Calculated properties

Formula	Symmetry	Case	Theory	Remark	Result	measured
triclinic LiCo$_{15}$Te$_8$O$_{24}$F$_{16}$	No. 1	-	r2SCAN+U	-	volume 12.5 Å³ per atom	-
Hg3CdZn4Se8	P-4	-	r2SCAN+rVV10	-	shear modulus 20 GPa; Young's modulus 55 GPa	-
Sr4Al6O13	I-43m	-	HSE06	-	computed band gap 4.92 eV	-
V2P4S13	P-1	-	HSE06	-	computed band gap 2.37 eV	-
Ac3AlSe6	Cmc21	-	r2SCAN	-	bulk modulus 48 GPa	-
monoclinic ordered BeGe$_{0.5}$Si$_{0.5}$As$_2$	No. 4	-	r2SCAN+rVV10	-	density 4.53 g/cm³; energy above competing phases 14 meV/atom; cohesive energy 3.87 eV/atom	-
monoclinic Ga$_3$LaTe$_6$	No. 15	-	r2SCAN+rVV10	-	magnetic moment 0.00 μB per atom	-
orthorhombic As$_3$S$_4$Cl	No. 31	-	r2SCAN	-	shear modulus 6 GPa; Young's modulus 15 GPa	-
Cd2TeSe	P-4m2	-	HSE06	-	computed band gap 1.36 eV	-
orthorhombic VNa$_3$Se$_4$	No. 62	-	HSE06	-	computed least direct gap 1.73 eV	-
cubic SnCdRhLi	No. 216	-	r2SCAN+rVV10	-	density 8.59 g/cm³; energy above competing phases 1 meV/atom; cohesive energy 3.48 eV/atom; states at Fermi level 0.36 per eV per atom	-
ZrPt5Al	P4/mmm	-	r2SCAN	-	bulk modulus 212 GPa	-
Co5Pt4	I4/mmm	-	r2SCAN	-	volume 13.1 Å³ per atom	-
tetragonal CdAgAsS$_3$(0 0 1) surface	No. 95	-	r2SCAN	-	surface energy 0.18 J/m²	-
CuTe2	Pa-3	-	r2SCAN+D4	-	computed band gap 0.00 eV	band gap = 0 eV (a metal, no gap)
triclinic Lu$_3$GeNb$_3$WO$_{16}$	No. 1	-	r2SCANh	-	volume 11.9 Å³ per atom	-
Y3Sb5O12	I-43m	(111) surface	r2SCAN	-	surface energy 0.83 J/m²	-
Ta3Re4Al	I4/mmm	(104) surface	PBEsol	-	surface energy 3.45 J/m²	-
cubic Al$_8$GaAu$_3$	No. 221	H interstitial	revTPSS	in a cell of 12 atoms	binding energy of one added H atom -1.08 eV; volume that one added H atom takes up 7.4 Å³	-
Ca2As	I4/mmm	(001) surface	r2SCAN	-	surface energy 0.66 J/m²	-
hexagonal Sn$_4$RhCo$_3$(0001) surface	No. 189	-	r2SCAN	-	surface energy 1.02 J/m²	-
orthorhombic Ni$_3$Th	No. 51	-	r2SCAN+rVV10	-	density 11.15 g/cm³; energy above competing phases 16 meV/atom; cohesive energy 5.64 eV/atom; states at Fermi level 0.55 per eV per atom	-
tetragonal Ga$_4$CoFe$_{18}$Te$_4$	No. 123	double counting: fixed, kelvin: 600	r2SCAN+DMFT at 600 K with a fixed double counting	-	magnetic ions' share of the states at the poorer edge of the gap by DMFT, taken as 0 if there is no gap or a wide band sets it 0.00 %	-
CuNbO3	R3c	-	r2SCAN	-	volume 11.1 Å³ per atom	CuNbO3 (C2/m): volume = 13.54 Å³/atom (diffraction)
triclinic Ge$_7$Si$_{25}$	No. 1	-	HSE06	-	computed least direct gap 1.19 eV; computed band gap with spin-orbit coupling 1.04 eV	-
trigonal Ba$_3$Ga$_3$Ge$_2$TaO$_{14}$	No. 150	-	r2SCAN	-	bulk modulus 98 GPa	-
rhombohedral MgPbF$_6$	No. 148	-	HSE06	-	computed least direct gap 5.49 eV	-
monoclinic Zr$_2$HfC$_2$	No. 15	-	r2SCAN	-	computed band gap 0.00 eV	-
LiMgNiZn3	C2	-	HSE06	-	formation energy -0.21 eV per atom	-
rhombohedral VSn$_2$La$_{12}$NaO$_{24}$	No. 146	-	r2SCAN	the magnetic order is undecided	largest atomic moment 1.50 μB; magnetisation 0.03 T; lead of parallel spins over the best other order 0.0 meV per magnetic atom	-
orthorhombic Y$_2$GeO$_4$S	No. 57	-	HSE06	-	formation energy -2.72 eV per atom	-
cubic AlZnAu(1 1 1) surface	No. 216	-	r2SCAN	-	surface energy 0.95 J/m²	-